When rhombohedral ordered Hg₀.₈Cd₀.₂Se₀.₂Te₀.₈ (space group R3m, no. 160) is calculated with rVV10, the calculated electronic band gap is 0.00 eV.

When Ag8Ga (space group I4/mmm) is calculated with HSE06, the formation enthalpy is -0.01 eV/atom.

When tetragonal ScSbSe (space group P4/nmm, no. 129) is calculated with LDA, the B0 is 67 GPa.

We ran PBEsol on orthorhombic La₂Sc₃P₄As (space group Imm2, no. 44) (+1.6% (010) biaxial strain) (remark: without LO-TO splitting) and found that its highest Γ-point phonon frequency is 323 cm-1.

We ran r2SCAN on chalcopyrite AgInS2 (space group I-42d) (-1% uniaxial strain along [100]) and found that its V/N is 24.6 Å3/atom. Measurements on unstrained AgInS2 (I-42d) find a volume of 24.16 Å³/atom (diffraction).

We ran rVV10 on trigonal Sn₃S₅Se (space group P31m, no. 157) (-0.75% (0001) biaxial strain) and found that its V/N is 24.0 Å3/atom.

When In4AlSb3P2 (space group Cm) (+1% biaxial strain in the (001) plane) is calculated with r2SCAN, the E_strained − E_unstrained is 1.549 meV atom⁻¹ and the ⟨σ∥⟩ (tension positive) is 0.820 GPa.

We ran HSE06 on rhombohedral NiZrF₆ (space group R-3, no. 148) and found that its net magnetic moment μ is 0.25 Bohr magnetons per atom.

We ran PET-OMAD-S (machine-learned potential) on tetragonal Ta₂Nb₄Mo₅W (space group I4/mmm, no. 139) and found that its formation enthalpy is -0.11 eV/atom.

When rhombohedral Li₂AgBiBr₆ (space group R3, no. 146) (+3% (0001) biaxial strain) is calculated with PBEsol, the static εr is 15.7.

When hexagonal ditungsten nitride (W₂N) (space group P6₃/mmc, no. 194) (+4.5% (10-10) biaxial strain, out-of-plane dimension fixed) is calculated with HSE06 (remark: without LO-TO splitting), the highest Γ-point phonon frequency is 487 cm-1.

When Zr6CdAg (space group Pm-3) is calculated with MACE-MPA-0 (machine-learned potential), the polycrystalline longitudinal sound velocity is 4.423 km s⁻¹, the shear sound speed (polycrystalline) is 2.232 km s⁻¹ and the θD^el is 268.9 K.

When orthorhombic SnClI (space group Pnma, no. 62) is calculated with rVV10 (remark: without LO-TO splitting), the highest Γ-point phonon frequency is 195 cm-1.

When SrMg2N2 (space group P-3m1) (-0.75% uniaxial strain along [1-100]) is calculated with MN12-SX, the calculated electronic band gap is 3.06 eV.

We ran r2SCAN+D3(BJ) on SrPtTeO6 (space group P312) and found that its hole eff. mass (directional harmonic avg.) is 3.097 mₑ.

When tetragonal Cs₄TlCl₅ (space group I4, no. 79) is calculated with r2SCAN+SOC, the formation enthalpy is -2.01 eV/atom.

We ran r2SCAN+D3(BJ)-ATM on triclinic KAuSe₂O₈ (space group P-1, no. 2) (remark: doubtful: it includes the strain energy of another functional's geometry) and found that its formation enthalpy is -0.77 eV/atom.

When hexagonal GST-147 (space group P-3m1, no. 164) (+1.5% axial strain in the [11-20] direction) is calculated with r2SCAN+rVV10, the V/N is 31.8 Å3/atom.

When Pb2CaSbBr2Cl (space group P4/mmm) is calculated with HSE06, the formation enthalpy is -1.05 eV/atom.

When monoclinic As₂STeSe (space group P2/m, no. 10) is calculated with r2SCAN, the effective mass of electrons is 0.13 mₑ.

We ran MS-PBEl on tetragonal YScIn₂N₄ (space group P4/mmm, no. 123) (+2.4% (001) biaxial strain) and found that its V/N is 13.6 Å3/atom.

We ran PBEsol on normal spinel magnesium aluminum oxide (-1.5% axial strain in the [111] direction) and found that its V/N is 9.4 Å3/atom. Measurements on unstrained MgAl2O4 (Fd-3m) find a volume of 9.45 Å³/atom (diffraction).

When SrAgZn2In (space group Imm2) is calculated with HSEsol, the DOS within ~0.2 eV of EF is 0.445 states/eV per atom.

We ran LDA on rhombohedral cobalt (Co) (space group R-3m, no. 166) and found that its DOS within ~0.2 eV of EF is 1.068 states/eV per atom, its mean magnitude of the group velocity on the Fermi surface is 2.949 10⁵ m/s, its spin polarization ratio near the Fermi energy is -39.61 % and its highest spin moment of any atom is 1.513 μB. Measurements on Co (phase not stated) find an ordered moment of 1.71 μB (for Co, spin moment, 3d plus 4s, neutron diffraction).

When trigonal SrMg₅P₄ (space group P-3m1, no. 164) is calculated with HLE17, the effective mass of electrons is 0.48 mₑ.

When rhombohedral BaSrZnAl (space group R3m, no. 160) is calculated with LDA, the formation enthalpy is -0.13 eV/atom.

When orthorhombic HfCoZn (space group Cmcm, no. 63) is calculated with rMS-RPBEl, the calculated electronic band gap is 0.00 eV.

When monoclinic CaTi₂S₅ (space group C2, no. 5) is calculated with PBEsol, the V/N is 20.5 Å3/atom.

When orthorhombic ordered Sc₀.₄Ga₀.₆N (space group Imm2, no. 44) is calculated with r2SCAN, the formation enthalpy is -1.08 eV/atom.

When monoclinic potassium dithiomolybdate (K₂MoO₂S₂) (space group C2/c, no. 15) is calculated with r2SCAN (remark: without LO-TO splitting), the highest Γ-point phonon frequency is 881 cm-1.

When orthorhombic Au₂MnZrSe₄ (space group Fmm2, no. 42) is calculated with HSE06, the V/N is 26.7 Å3/atom.

When trigonal ordered Hg₀.₅Zn₀.₅S₀.₈₇₅Se₀.₁₂₅ (space group P3m1, no. 156) is calculated with PBEsol, the calculated electronic band gap is 0.00 eV.